First-principles data

Ge3SnO8 (#12) | DFT (PBE) | harmonic average of the effective mass of holes over crystal directions 1.411 mₑ
Ga3MnSc (#123) | DFT (PBE) | mean atomic volume 16.4 A^3/atom
InCuC2O6 (#148), under 1.5 GPa pressure | DFT (PBE) | calculated lowest direct bandgap 0.272 eV
Mo3WTaP5 (#156) | DFT-LDA | calculated E_gap 0.00 eV
La2LuAlO6 (C2/m), -1.6% uniaxial strain along [001] | MACE-MPA-0+D3(BJ) (machine-learned potential) | energy difference ΔE with respect to the unstrained lattice 2.685 meV/atom | axial stress under uniaxial loading (tensile positive) -4.252 GPa
HfSiP2I2 (Pm), at 0.5 GPa | r²SCAN+D3(BJ) | lattice constant a 6.638 Å | b-axis length 3.696 Å | lattice parameter c 7.052 Å | D_calc 5.026 g/cm^3 | mean NN distance 2.453 Å
tetragonal silver gallium disulfide, starting from the monoclinic Cc structure | DFT (PBE) (remark: doubtful) | direction-averaged optical dielectric constant 7.234 | zero-frequency electronic refractive index (directional average) 2.690; vs lab value: electronic permittivity = 5.7 (chalcopyrite), refractive index = 2.4 (chalcopyrite)
HfNbAlC (P-3m1), +1.5% uniaxial strain along [0001] | r2SCAN meta-GGA | ⟨ε⊥⟩ -0.340 %
AlGa3In4N8 (#6), under +3% shear between [001] and [010] | PBE0@PBE | calculated E_gap 2.03 eV
Mo2W (#69), under +3.6% shear between [100] and [001] | EAM (force field) | energy difference ΔE with respect to the unstrained lattice 8.060 meV/atom | tangential stress 4.567 GPa
Pb2SSe (#227) | DFT (PBE) | formation enthalpy -0.56 eV/atom
MoW2VS8 (#187) | PBE+D3(BJ) | mean atomic volume 17.1 A^3/atom
GaS (gallium monosulfide) (#186), under +1.12% shear between [1-100] and [11-20] | PBE+D3(BJ) | harmonic average of the effective mass of holes over crystal directions 0.404 mₑ | energy difference ΔE with respect to the unstrained lattice 0.347 meV/atom | tangential stress 0.468 GPa
GaScYN3 (#156) | PET-OMAD-S (machine-learned potential) | B0 187 GPa
BiFeSrCaO6 (#216), under 4 GPa pressure | DFT (PBEsol) | total magnetic moment per atom 0.29 Bohr magnetons per atom
wurtzite aluminum monophosphide | PBEsol+D3(BJ) | mean atomic volume 20.0 A^3/atom
MoW4CAs4 (#156), -0.75% biaxial strain parallel to (11-20) | r2SCAN meta-GGA | mean atomic volume 14.8 A^3/atom
TiWRe2Te8 (#6) | DFT-LDA | electronic DOS in a window of about ±0.4 eV centered on the Fermi energy 0.459 states/eV per atom
AuAgSe (#63) | PW91 (remark: doubtful: it includes the strain energy of another functional's geometry) | formation enthalpy 0.04 eV/atom
MoW3O12 (#107), +1% biaxial strain parallel to (001) | DFT (PBEsol) | lattice constant a 7.600 Å | lattice parameter c 7.813 Å | D_calc 6.178 g/cm^3 | mean NN distance 1.837 Å | shortest bond length from W to its first coordination sphere 1.759 Å | longest W bond length in the first coordination shell 1.917 Å
HfSrP2 (#166) | DFT (PBEsol) | elastic constant C13 56.54 GPa | elastic constant C33 149.6 GPa | elastic constant C44 71.05 GPa
hexagonal ferrous telluride | DFT (PBEsol) | mean atomic volume 17.3 A^3/atom; vs lab value: volume = 17.67 Å³/atom (diffraction)
In2GaAlO6 (Cm), +2% biaxial strain in the (001) plane | PBE0@PBE | calculated lowest direct bandgap 3.909 eV
Cd2SeTe (#160), fixed Hg2SeTe cell | DFT (PBE) | mean NN distance 2.754 Å | average of the 4 shortest interatomic distances from the Cd site 2.803 Å
VH2 (vanadium dihydride) (#225), fixed TiH2 cell | DFT (PBEsol) (remark: without LO-TO splitting) | top zone-centre optical mode 1187 cm^-1
AlCuCo2 (#187) | DFT (PBE) | formation enthalpy 0.00 eV/atom
chalcopyrite magnesium silicon arsenide (#122) | rVV10 | formation enthalpy -0.30 eV/atom
Y5Si3Ge (#193) | PET-MAD-S 1.6 (machine-learned potential) | min. optical phonon freq. at Γ (imag. as negative) 64.42 cm^-1
Fe4HfLaSi4 (#12) | DFT (PBE) | D_calc 7.328 g/cm^3 | mean NN distance 2.392 Å | lattice constant a 10.21 Å | b-axis length 3.958 Å | lattice parameter c 7.931 Å | interaxial angle β in the conventional cell 112.5 degrees
In2AuCl3 (P-3m1) | PET-MAD-S 1.6 (machine-learned potential) | min. optical phonon freq. at Γ (imag. as negative) -77.97 cm^-1
Ni3Mn2Sb (#164) | DFT (PBE) | largest single-site spin moment (m_max) 3.630 μB
SbSBr, sheet, on the lattice of NiSBr | DFT-LDA | electronic DOS in a window of about ±0.2 eV centered on the Fermi energy 0.484 states/eV per atom